Simulation summary

Task: estimate the r2SCAN result for RuNiAg5Al in No. 25.
Answer: net magnetization 0.21 μB/atom

Q: What does rev-vdW-DF2 give for VPt2SSe5 in P3m1?
A: The volume is 20.4 Å^3/atom.

Q: What does HLE17 give for beryllium telluride (BeTe) in No. 216 (+1.6% biaxial strain parallel to (111), zero out-of-plane strain)?
A: The electron band mass is 0.41 m_e.

Task: estimate the r2SCAN result for Nb2Co in No. 164.
Answer: DOS within ~0.2 eV of EF 0.743 states/eV per atom, spin polarisation of the electronic states near the Fermi level 30.01 % and largest local magnetic moment (spin contribution) 1.495 μB

Q: What does HSE06 give for V4AuAlC2 in No. 187?
A: The calculated electronic band gap is 0.00 eV.

Task: estimate the PBEsol result for Zr4NO in No. 65.
Answer: DOS within ~0.4 eV of EF 0.493 states/eV per atom and ΔE vs. I41md order -4.808 meV atom⁻¹

Task: estimate the r2SCAN result for Ba2IrO4 in No. 139 (+2% biaxial strain parallel to (001), zero out-of-plane strain).
Answer: DOS within ~0.2 eV of EF 0.559 states/eV per atom, energy relative to the unstrained structure 12.48 meV atom⁻¹ and ⟨σ∥⟩ (tension positive) 6.039 GPa

Task: estimate the PBEsol result for Ge4S2SeTe in No. 123.
Answer: volume 21.5 Å^3/atom

Q: What does vdW-DF give for SiSn in No. 82?
A: The reciprocal of the direction-averaged inverse hole effective mass is 0.102 m_e.

Q: What does SevenNet-l3i5 (machine-learned potential) give for Y4NO3 in No. 221?
A: The Voigt–Reuss–Hill shear modulus is 75.84 GPa, the E_Hill is 200.0 GPa, the elastic tensor component C11 is 295.6 GPa, the elastic tensor component C12 is 128.0 GPa, the elastic tensor component C44 is 70.93 GPa and the VRH Poisson's ratio is 0.319.

Task: estimate the PBEsol result for Rb2CsNbO4 in No. 121.
Answer: volume 24.4 Å^3/atom

Task: estimate the GLLB-SC result for Sb4S2TeSeCl4 in No. 8.
Answer: reciprocal of the direction-averaged inverse hole effective mass 1.488 m_e

Q: What does PET-OMat-S (machine-learned potential) give for LiLaPd in No. 189 (remark: without LO-TO splitting)?
A: The top zone-centre optical mode is 345 cm⁻¹.

Q: What does HISS give for VTaSe4 in P2/c?
A: The net magnetization is 0.33 μB/atom.

Q: What does r²SCAN+rVV10 give for lanthanum manganite (LaMnO3) in No. 127?
A: The calculated electronic band gap is 0.00 eV.
Experimentally, LaMnO3 (Pnma) has an optical gap of 1.5 eV (roughly, the onset of absorption, between 10 and 300 K, by reflectance and Kramers–Kronig analysis, on a twinned crystal).

Q: What does MS1 give for C6H6BrN in No. 11 (P = 6 GPa) (remark: doubtful)?
A: The reciprocal of the direction-averaged inverse hole effective mass is 3.026 m_e.

Q: What does mTASK give for LiNaBi2Se4 in No. 10?
A: The calculated minimum direct band gap is 2.289 eV.

Task: estimate the PBEsol result for Lu2TeS in No. 194.
Answer: bulk elastic modulus 90 GPa

Q: What does r2SCAN give for HfNiGa in No. 189 ([0001] axis strained uniaxially by +3%) (remark: doubtful: the k-mesh, or the interpolation on it, may be too coarse)?
A: The energy relative to the unstrained structure is 4.831 meV atom⁻¹ and the axial stress under uniaxial loading (tensile positive) is 2.267 GPa.

Task: estimate the r2SCAN result for CuSn2Te3 in Immm.
Answer: DOS within ~0.2 eV of EF 0.364 states/eV per atom

Task: estimate the r2SCAN result for Ti5Al2C3 MAX phase.
Answer: a 3.067 angstrom, unit cell dimension c 48.49 angstrom, volumetric mass density 4.153 g/cm^3 and mean NN distance 2.258 angstrom
When it is measured, a = 3.064, c = 48.23 Å (powder, X-ray diffraction).

Q: What does LDA give for HfNi2Ru4Zn in No. 38 ((001) plane strained biaxially by -2.25%)?
A: The calculated electronic band gap is 0.00 eV.

Task: estimate the MACE-MPA-0 (machine-learned potential) result for Ti3Ru3C4 in No. 156 (remark: doubtful: it relaxed to a cell whose proportions differ from the given one's by over 8%).
Answer: formation energy per atom 0.02 eV atom⁻¹

Q: What does PBEsol+DMFT give for CdV2S6 in C2/m (on the lattice of MnV2S6)?
A: The calculated electronic band gap is 0.00 eV.